compound  space group  method  remark  calculated Eg [eV]  observed
tetragonal ordered Mg₀.₅Zn₀.₅O  P4/mmm, no. 123  an optimally tuned hybrid with spin-orbit coupling  -  4.58  Mg0.5Zn0.5O (alloy): band gap 4.5 eV (film)
cubic LiBaZnInF₆  F-43m, no. 216  DFT-HSE06  -  4.68  -
orthorhombic CsRbSn₂P₂  Pmc2₁, no. 26  DFT-HSE06  -  0.79  -
tetragonal AcAsS  P4mm, no. 99  DFT-HSE06  -  0.56  -
tetragonal K₂Cu₂TiS₄  P4₂/mcm, no. 132  DFT-HSE06  -  2.62  band gap 2.04 eV (optical absorption)
tetragonal NbReO₆  P-42₁m, no. 113  DFT-HSE06  -  3.35  -
tetragonal Ca₄ScSn₃  I4/mcm, no. 140  DFT-r2SCAN  -  0.00  -
tetragonal ordered Hg₀.₅Cd₀.₅Te  P4₂/m, no. 84  r2SCAN+rVV10  -  1.54  -
cubic NdB₃C₃  Pm-3n, no. 223  DFT-HSE06  4f levels left out  0.99  -
monoclinic KGdCuWO₆  P2₁/m, no. 11  DFT-HSE06  -  3.70  -
Ba3V6O17(O2)  P1  G0W0 with spin-orbit coupling  -  4.06  -
triclinic KTl₃Zn₂B₄O₁₀  P-1, no. 2  DFT-HSE06  -  3.99  -
TiO2  C2/m  DFT-HSE06  -  3.76  TiO2 (phase not stated): band gap 3.05 eV (at T above 800 K)
triclinic ordered In₀.₅Ga₁.₅O₃  P-1, no. 2  DFT-HSE06  -  3.76  In0.5Ga1.5O3 (alloy): band gap 4.55 eV (film)
orthorhombic ordered InSb₀.₂₅As₀.₇₅  Cmcm, no. 63  DFT-HSE06  -  0.43  -
orthorhombic VRhGa₂  Pmmn, no. 59  DFT-r2SCAN  -  0.00  -